Task: estimate the HSE06 result for double perovskite LiLa2TaO6.
Answer: calculated band gap 5.64 eV

Q: What does PBEsol give for Hf2NbSn in Cmcm, no. 63?
A: The atomic volume is 20.0 Å³ per atom.

Q: What does PET-MAD-S 1.6+D3(BJ) (machine-learned potential) give for SrGaSiH in P3m1, no. 156 (-2.4% biaxial strain in the (10-10) plane)?
A: The lowest zone-center optical phonon frequency (negative if imaginary) is 139.2 cm^-1.

Q: What does M11 give for beta-BaB2O4 (-1% uniaxial strain along [0001])?
A: The calculated min. direct gap is 11.83 eV.

Task: estimate the LDA result for YCrRh6 in P4/mmm, no. 123.
Answer: atomic volume 14.1 Å³ per atom

Task: estimate the LDA result for BaYSi4 in P6/mmm (remark: doubtful: it includes the strain energy of another functional's geometry).
Answer: formation enthalpy -0.55 eV atom⁻¹

Task: estimate the PET-OMat-S (machine-learned potential) result for LiCa2RuO6 in I4/m, no. 87 (+1.6% uniaxial strain along [110]).
Answer: atomic volume 11.4 Å³ per atom

Task: estimate the r2SCAN result for TiCoRhSi in Cmmm, no. 65.
Answer: atomic volume 12.6 Å³ per atom

Q: What does PBEsol give for HfGeSi4N8 in Pm, no. 6?
A: The atomic volume is 11.8 Å³ per atom.

Task: estimate the BEEF-vdW result for MnS6F2 in C2/m, no. 12 (spins alternating (001) planes).
Answer: highest spin magnetic moment among all atomic sites 4.493 Bohr magnetons

Task: estimate the EV93 result for Cd6S5Te in R3, no. 146.
Answer: average electron effective mass 0.17 mₑ

Q: What does MACE-MPA-0 (machine-learned potential) give for YPt3B2 in P6/mmm?
A: The atomic volume is 14.3 Å³ per atom.

Q: What does HSE06 give for BaCa3S4 in Cmmm (on the lattice of SrCa3S4)?
A: The calculated band gap is 3.06 eV.

Q: What does PET-MAD-S 1.6 (machine-learned potential) give for Mg2CdZnSe4 in Cm, no. 8?
A: The formation enthalpy is -1.14 eV atom⁻¹.

Task: estimate the HSE06 result for Zr3TiO8 in I-42m, no. 121 (+1.6% biaxial strain in the (001) plane, other dimensions held).
Answer: calculated band gap 5.07 eV

Task: estimate the LDA result for BaTaNO2 in P4/mmm, no. 123.
Answer: Voigt–Reuss–Hill shear modulus 140.5 GPa, aggregate Young's modulus Y (VRH) 346.6 GPa, elastic stiffness c11 414.8 GPa, elastic stiffness c12 116.2 GPa, elastic stiffness c13 105.2 GPa and elastic stiffness c33 466.3 GPa

Q: What does AM05 give for Ru2Si in Fm-3m, no. 225?
A: The DOS within ~0.2 eV of EF is 1.129 states/eV per atom and the mean Fermi velocity ⟨vF⟩ is 4.963 10⁵ m/s.

Task: estimate the PET-MAD-S 1.6 (machine-learned potential) result for PdP2 in Pa-3, no. 205.
Answer: atomic volume 15.8 Å³ per atom

In the lab, GaI2 (R3c) shows a volume of 39.97 Å³/atom (diffraction).
Q: What does r2SCAN+rVV10 give for GaI2 in Cm?
A: The atomic volume is 40.6 Å³ per atom.

Task: estimate the MACE-MPA-0 (machine-learned potential) result for Hf2PdNi3Al2 in P3m1, no. 156 (-1% uniaxial strain along [11-20]).
Answer: atomic volume 15.1 Å³ per atom

Q: What does HISS give for Co3Pt4Cu5 in P3m1, no. 156 (+0.75% uniaxial strain along [11-20])?
A: The magnetization M is 0.43 μB/atom.

Task: estimate the PBEsol result for sphalerite ZnSe (started as R3m).
Answer: total energy with respect to the NaCl-type structure -258.3 meV/atom

Q: What does PET-MAD-S 1.6 (machine-learned potential) give for IrSnTe4 in C2/m, no. 12 (P2/m order with 0% unlike pairs)?
A: The atomic volume is 28.7 Å³ per atom.

Q: What does PBEsol give for NaInAs in C2/m?
A: The atomic volume is 26.6 Å³ per atom.